First-principles data

WPF (P-6m2)
functional: rev-vdW-DF2
energy of formation: -0.43 eV per atom

NiCs2O2 (I4/mmm)
functional: DFT (PBEsol)
net moment: 0.40 μB per atom

SrBaF4 (P4/mmm)
functional: GW (G₀W₀@PBE)
calculated band gap: 9.44 eV

InTl2I3 (Cmmm)
functional: DFT (PBEsol)
lattice constant a: 5.831 Å
lattice constant b: 17.51 Å
lattice constant c: 4.125 Å
density: 7.131 g/cm³
mean distance to the nearest neighbour: 3.568 Å
shortest distance from I to its first shell of neighbours: 3.564 Å

AsTaO4 (Cmmm)
functional: DFT (PBE)
energy of formation: -1.96 eV per atom

ZrVO4 (Pmc21), spins ferromagnetic
functional: DFT (r2SCAN)
largest spin moment on one atom: 0.742 μB

epsilon-indium(II) selenide (P-6m2)
functional: optB88-vdW
bulk modulus: 26 GPa
observed: InSe (3-layer polytype, R3m): bulk modulus = 35 GPa (ultrasonic measurement)

anti-CdCl2-type dicesium oxide
functional: PET-MAD-S 1.6 (machine-learned potential)
remark: doubtful: it relaxed to a cell whose proportions differ from the given one's by over 8%
lowest optical phonon at the zone centre (negative if imaginary): 54.02 cm⁻¹

Bi (Im-3m)
functional: DFT (r2SCAN)
density of states within about 0.2 eV of the Fermi level: 0.634 states/eV per atom
mean Fermi velocity: 13.94 10⁵ m/s

Au3KS2 (C2/m), +0.75% strain applied along the [001] axis
functional: DFT (PBE)
remark: doubtful: it relaxed to a cell whose proportions differ from the given one's by over 8%
hole mass (harmonic mean over directions): 2.025 m_e
energy relative to the unstrained cell: 0.047 meV/atom
uniaxial stress, positive in tension: 0.070 GPa

GeSn (Fm-3m)
functional: DFT-LDA
calculated band gap: 0.00 eV

TiVSiGe (Pmm2)
functional: SevenNet-l3i5 (machine-learned potential)
remark: doubtful: it relaxed to a cell whose proportions differ from the given one's by over 8%
lowest optical phonon at the zone centre (negative if imaginary): 71.43 cm⁻¹

Ti2CN (P4/mmm), +1.6% strain applied along the [100] axis
functional: DFT (PBEsol)
remark: without LO-TO splitting
top optical phonon: 617 cm⁻¹

SnSi2Ge3 (C222)
functional: optB88-vdW
remark: doubtful: the gap is so narrow that the bands may be inverted
hole mass (harmonic mean over directions): 0.067 m_e

CuLi2As (Fm-3m)
functional: SevenNet-0 (machine-learned potential)
remark: without LO-TO splitting
top optical phonon: 364 cm⁻¹

Al3AsS3 (R3m)
functional: DFT (PBEsol)
bulk modulus: 44 GPa

CuPF4 (Cmmm), under 12 GPa
functional: DFT (PBE)
calculated band gap: 0.00 eV

TaZr (Cmmm)
functional: PET-OMAD-S (machine-learned potential)
lowest optical phonon at the zone centre (negative if imaginary): 62.12 cm⁻¹

FeMnBa2O6 (P4/mmm), -2.4% strain applied along the [100] axis
functional: PET-OMat-S (machine-learned potential)
volume: 12.9 Å³ per atom

ScCu2InO4 (C2/m), +2% uniaxial strain along [001]
functional: DFT (PBEsol)
lowest optical phonon at the zone centre (negative if imaginary): 63.94 cm⁻¹

rokühnite (H4FeO2Cl2)
functional: DFT (PBEsol)
shortest distance from Cl to its first shell of neighbours: 2.133 Å
longest distance from Cl to its first shell of neighbours: 2.133 Å

SnHf2Pb3O9 (P3m1)
functional: MACE-MPA-0 (machine-learned potential)
volume: 14.5 Å³ per atom

Nb2LaAgO7 (I-4m2), under 10 GPa
functional: B3LYP
calculated band gap: 1.99 eV

TiF2Br2 (Cmmm), +1.6% biaxial strain in the (010) plane
functional: MACE-MPA-0+D3(BJ) (machine-learned potential)
remark: without LO-TO splitting
top optical phonon: 347 cm⁻¹

TiSSe (P3m1), with the lattice vectors of HfSSe
functional: PBE+D3(BJ)
shear modulus (Hill average): 17.01 GPa
Young's modulus (Hill average): 36.65 GPa
elastic constant C11: 78.48 GPa
elastic constant C12: 8.68 GPa
elastic constant C13: -1.76 GPa
elastic constant C33: 12.23 GPa

AlCuNi (I4mm), (100) biaxial strain, ε = -1%
functional: SCAN
density of states within about 0.2 eV of the Fermi level: 0.439 states/eV per atom
mean Fermi velocity: 6.720 10⁵ m/s

CoPtFeMn (P4mm), (100) biaxial strain, ε = -2.4%
functional: PET-OMat-S (machine-learned potential)
energy relative to the unstrained cell: 7.453 meV/atom
mean in-plane stress, positive in tension: -3.206 GPa

AlSc3YN5 (Cm), (010) biaxial strain, ε = -1%
functional: DFT (PBEsol)
energy relative to the unstrained cell: 3.310 meV/atom
mean in-plane stress, positive in tension: -4.444 GPa

LiNbO3-type magnesium metasilicate
functional: rigid-ion Morse (force field)
elastic constant C44: 77.30 GPa
Poisson's ratio (Hill average): 0.305
longitudinal speed of sound in a polycrystal: 9.421 km/s
transverse speed of sound in a polycrystal: 4.990 km/s
elastic Debye temperature: 801.4 K
observed: MgSiO3 (Pbca): Debye temperature = 732 K (single crystal, from elastic constants, mean sound speed from measured single-crystal elastic constants); MgSiO3 (orthorhombic): Poisson's ratio = 0.216 (single crystal, 298 K, Hill average from single-crystal elastic constants, Brillouin scattering); MgSiO3 (perovskite, Pnma): longitudinal speed of sound = 11.04 km/s (298 K, Brillouin scattering), transverse speed of sound = 6.69 km/s (298 K)

Zn2Hg2S3Se (P3m1)
functional: Stillinger-Weber (force field)
shear modulus (Hill average): 26.65 GPa
Young's modulus (Hill average): 71.68 GPa
elastic constant C11: 111.9 GPa
elastic constant C12: 58.85 GPa
elastic constant C13: 56.65 GPa
elastic constant C33: 124.0 GPa

Al5GaN6 (P31m), -3% uniaxial strain along [0001]
functional: DFT-LDA
energy relative to the unstrained cell: 9.745 meV/atom
uniaxial stress, positive in tension: -9.714 GPa

InLi (Pm-3m)
functional: PW91
remark: without LO-TO splitting
top optical phonon: 287 cm⁻¹